WSeTe, 2D sheet, bilayer, 180° twist, Te on top of W / BLYP / calculated min. direct gap: 0.801 eV
cobalt iodide (CoI2), 2D sheet, parallel bilayer, I-on-I stacking / rev-vdW-DF2 / unit cell dimension a: 3.828 Å / average distance from each atom to its closest neighbor: 2.647 Å / z_max − z_min of the atomic positions: 9.833 Å / center-to-center interlayer distance: 6.919 Å
cubic LaAlO3 (Pm-3m) / MACE-MPA-0 (machine-learned potential) / volume: 11 Å^3/atom; vs experiment: volume 11.11 Å³/atom (diffraction)
NbSSe (R3m) / DFT-LDA / average DOS within approximately ±0.4 eV of the Fermi level: 0.696 states/eV per atom